Calculated properties

At the r²SCAN level, monoclinic In2SSeTe [Cc] (remark: without LO-TO splitting) shows a highest zone-center phonon of 318 cm⁻¹.
According to PBEsol, tetragonal InMg2 [I4/mmm] has a bulk modulus of 42 GPa.
According to PET-OMAD-S (machine-learned potential), chalcopyrite copper indium telluride ((110) plane strained biaxially by -1.5%, remaining dimensions unchanged) (remark: without LO-TO splitting) has a highest zone-center phonon of 196 cm⁻¹.
At the rVV10 level, rhombohedral F2ILa [R-3m] shows a lowest optical phonon at the zone centre (negative if imaginary) of 39.91 cm⁻¹.
At the LDA level, tetragonal Ni5SbTi [P4/mmm] shows a volume of 12.7 Å³ per atom.
At the r²SCAN level, orthorhombic AuLaSSrTe2 [Cmcm] (-1.6% isotropic strain within the (001) plane) (remark: without LO-TO splitting) shows a highest zone-center phonon of 225 cm⁻¹.
At the EAM (force field) level, MgTi2Pt3 [P4/mmm] (remark: doubtful: it relaxed to a cell whose proportions differ from the given one's by over 8%) shows a volume of 16.6 Å³ per atom.
According to PET-OMat-S (machine-learned potential), rhombohedral AsAuBa2 [R3m] has a formation energy of -0.91 eV per atom.
At the PET-OMat-S (machine-learned potential) level, cubic MgPdPtTi [F-43m] shows a lowest optical phonon at the zone centre (negative if imaginary) of 77.01 cm⁻¹.
At the vdW-DF3-opt1 level, monoclinic ordered Ge0.875Si0.125 [Cm] shows a calculated band gap of 0.00 eV.
At the SevenNet-l3i5 (machine-learned potential) level, orthorhombic Cs2SiZn [Cmcm] shows a volume of 37.8 Å³ per atom.
At the SOGGA level, monoclinic ordered Sn0.75Ge0.25Se [Pm] (remark: doubtful: it includes the strain energy of another functional's geometry) shows a formation energy of -0.37 eV per atom.
At the PBEsol level, TiPt2 [Cmcm] shows a density of 16.03 g/cm³, a mean distance to the nearest neighbour of 2.644 Å, a lattice constant a of 8.375 Å, a lattice constant b of 4.764 Å, a lattice constant c of 4.548 Å and a mean distance from the Pt site to its 12 nearest neighbours of 2.778 Å.
According to TPSS, chalcopyrite BeSiN2 [I-42d] has a calculated band gap of 3.57 eV.
According to HSE06+D3(BJ), rhombohedral ordered Zr0.75Ti0.25S2 [R-3m] has a calculated smallest direct gap of 1.313 eV.
According to HISS, rhombohedral Al6As3GaP4 [R3m] has a calculated smallest direct gap of 2.969 eV.
At the PBEsol level, La2InGe [P4/mmm] (remark: without LO-TO splitting) shows a highest zone-center phonon of 156 cm⁻¹.
According to PBEsol, tetragonal GeSbZr [P4/nmm] (+2% [001] uniaxial strain) has a density of states within about 0.2 eV of the Fermi level of 0.336 states/eV per atom, an energy relative to the unstrained cell of 4.842 meV/atom and a uniaxial stress, positive in tension of 3.626 GPa.
At the r²SCAN level, rhombohedral CdHgSe4Zn2 [R3m] shows a formation energy of -0.65 eV per atom.
According to r²SCAN, orthorhombic RuV [Cmmm] has a volume of 13.4 Å³ per atom. When RuV (Pm-3m) is measured, the volume is 13.50 Å³/atom (diffraction).
At the PET-OMat-S+D3(BJ) (machine-learned potential) level, Zn5S2Se3 [R3m] shows a volume of 21.4 Å³ per atom.
At the PBEsol level, trigonal C3VZr2 [P-3m1] shows a bulk modulus of 258 GPa.
At the PBEsol level, tetragonal Cu2Si2Yb [I4/mmm] shows a lowest optical phonon at the zone centre (negative if imaginary) of 107.6 cm⁻¹.
According to r²SCAN, tetragonal AgCo3Ru2 [P4/mmm] has a spin polarisation near the Fermi level of -12.14 % and a largest spin moment on one atom of 1.940 μB.
According to PBEsol+DMFT, tetragonal Cl5CoCs2F [I4mm] has a largest lasting moment of a d shell in the paramagnet of 1.088 μB and a largest instantaneous moment of a d shell of 1.611 μB.
According to HSE06, tetragonal Cl4LiMgRb [I4mm] has a calculated smallest direct gap of 5.955 eV and a hole mass (harmonic mean over directions) of 1.183 m_e.
At the SCAN level, rhombohedral AsGa4InSb4 [R3m] (remark: doubtful: it includes the strain energy of another functional's geometry) shows a formation energy of -0.16 eV per atom.
At the PBEsol level, trigonal Ca2Se3Sr [P-3m1] shows a calculated smallest direct gap of 2.735 eV.
According to RPA@r²SCAN, V2Nb2MoWP6 [R3] has an energy of mixing from VNbMoP3 and VNbWP3 in the R3 structure of -3.780 meV/atom.
At the r²SCAN+SOC level, orthorhombic ordered Hf0.2Zr0.8 [Immm] shows a density of states within about 0.2 eV of the Fermi level of 0.813 states/eV per atom.
At the vdW-DF2 level, orthorhombic gallium tantalate (GaTaO4) [Cmmm] shows a volume of 11.8 Å³ per atom.
According to PBEsol, trigonal Ag2Al7 [P-31m] has a lowest optical phonon at the zone centre (negative if imaginary) of 74.48 cm⁻¹, a resistivity from phonons at 300 K (in the basal plane) of 6.884 μΩ cm, a resistivity from phonons at 300 K (along c) of 7.963 μΩ cm, an electron-phonon coupling constant λ of 0.440 and an electrons' mean free path at 300 K of 12.25 nm.